Calculations on monoclinic Ca3 Mn8 O16 Sr1 (space group Pm, #6) with r2SCAN+U yield a volume of 11.2 Å³/atom.

With DFT-r2SCAN, we obtain for ThTaN3 (space group Pm-3m) a density of 11.42 g/cm³, an energy above competing phases of 227 meV/atom and a cohesive energy of 7.14 eV/atom.

Calculations on orthorhombic calcium silicon nitride (space group P212121, #19) with HSEsol yield a formation energy of -1.42 eV/atom.

Calculations on LiCuSiS3 (space group P21) with r2SCAN+rVV10 yield a shear modulus of 27 GPa and a Young's modulus of 71 GPa.

Calculations on monoclinic Mg2 Te3 Zn1 (space group Cc, #9) with r2SCAN+rVV10 yield a density of 4.35 g/cm³, an energy above competing phases of 14 meV/atom and a cohesive energy of 2.99 eV/atom.

With DFT-r2SCAN, we obtain for orthorhombic Cd2 Nb1 O7 Sb1 (space group Imma, #74) a density of 6.58 g/cm³, an energy above competing phases of 20 meV/atom and a cohesive energy of 4.73 eV/atom.

With r2SCAN+rVV10, we obtain for Rb2WS4 (space group C2/m) a shear modulus of 7 GPa and a Young's modulus of 17 GPa.

With DFT-r2SCAN, we obtain for monoclinic Er1 Nb1 O6 Sr2 (space group C2/m, #12) (remark: 4f moments left out) a magnetic moment of 0.00 μB/atom.

Calculations on triclinic Fe2 O11 Si4 (space group P-1, #2) (element: Li) with the filling of voids (a learned potential's choice of filling) yield a Li atoms taken up per formula unit of 1.

With DFT-r2SCAN, we obtain for the (001) surface of ZrTi4N5 (space group I4/m) a work function of 2.57 eV.

With r2SCAN, with faces that a learned potential relaxed and DFT didn't, we obtain for Y6Fe13Sn (space group I4/mcm) a formation energy of a 5 nm particle, from slabs that a learned potential relaxed and DFT didn't of 0.087 eV per atom.

With r2SCAN+rVV10, we obtain for monoclinic Br2 Ca2 Cl1 F1 I1 Li1 (space group P21/m, #11) a bulk modulus of 17 GPa.

With r2SCAN, with the LDA for the positron, we obtain for Ag3F5 (space group C2/m) a positron lifetime in the perfect crystal of 182 ps.

With DFT-r2SCAN, we obtain for the Wadsley–Roth Nb9VO25(110) surface a surface energy of 0.90 J/m2.

Calculations on Mg2SiS2O6F8 (space group C2/m) with r2SCAN+rVV10 yield a magnetic moment of 0.00 μB/atom.

With DFT-r2SCAN, we obtain for the trigonal B2 Cu1 Pt4(10-11) surface (space group P-3m1, #164) a surface energy of 1.34 J/m2.

Calculations on monoclinic Cr1 Ge2 Na1 O6 (space group C2/c, #15) with r2SCAN+U (remark: the magnetic order is undecided) yield a largest atomic moment of 2.43 μB, a magnetisation of 0.31 T and a lead of parallel spins over the best other order of 0.0 meV per magnetic atom.

Calculations on chalcopyrite BeSnP2 with the study of doping limits (r2SCAN, against HSE06's band edges) yield a n-type doping limit below the conduction-band bottom of -0.02 eV, a p-type doping limit above the valence-band top of -0.08 eV and a lower doping limit of -0.08 eV.

Calculations on cubic Ce2 Lu2 O7 (space group Fd-3m, #227) with DFT-r2SCAN yield a density of 8.15 g/cm³, an energy above competing phases of 139 meV/atom and a cohesive energy of 6.96 eV/atom.

With DFT-r2SCAN, we obtain for Cu3MoAsSe3 (space group I-43m) a formation energy of -0.33 eV/atom.

With DFT-HSE06, we obtain for rhombohedral Ca4 Mg1 S5 (space group R-3m, #166) a formation energy of -2.16 eV/atom.

Calculations on a neutral Cl-site vacancy (V_Cl) in orthorhombic B1 Cl14 Cs1 Zr6 (space group Cmce, #64) with r2SCAN+rVV10 yield a change of the net moment by a vacancy of 0.93 μB.

With DFT-HSE06, we obtain for pyrochlore Lu2V2O7 a calculated band gap of 2.09 eV.

Calculations on thiospinel CuTi2S4 (space group Fd-3m) with DFT-r2SCAN yield a largest atomic moment of 0.31 μB, a magnetisation of 0.07 T, a size of the spin polarisation at Fermi level of 55 % and a lead of parallel spins over the best other order of 7 meV per magnetic atom.

Calculations on tetragonal Ag9 Ru15 Sc10 Si1 Zr10 (space group I4, #79) with DFT-r2SCAN yield a volume of 17.4 Å³/atom.

With DFT-r2SCAN, we obtain for KBa3TaO6 (space group R-3c) a volume of 17.4 Å³/atom.

With DFT-r2SCAN, we obtain for orthorhombic Cu1 S3 Sr1 Tm1 (space group Cmcm, #63) (remark: 4f moments left out) a magnetic moment of 0.00 μB/atom.

Calculations on the chalcopyrite silver gallium telluride(110) surface with r2SCAN+rVV10 yield an ionization potential of 5.39 eV.

With DFT-r2SCAN, we obtain for BiVO3 (space group R3c) a volume of 12.3 Å³/atom.

Calculations on rhombohedral cadmium orthosilicate (space group R-3, #148) with r2SCAN+rVV10 yield a bulk modulus of 55 GPa. Experiment gives Cd2SiO4 (Fddd) a bulk modulus of 119.2 GPa (single crystal, 298 K, single-crystal X-ray diffraction in a diamond-anvil cell to 9.51 GPa).

Calculations on tetragonal Cs1 Cu1 Te4 W1 (space group I-4, #82) with DFT-r2SCAN yield an electronic permittivity by r2SCAN of 8.66.

With DFT-r2SCAN, we obtain for Cr4AlB4 (space group Immm) a bulk modulus of 243 GPa.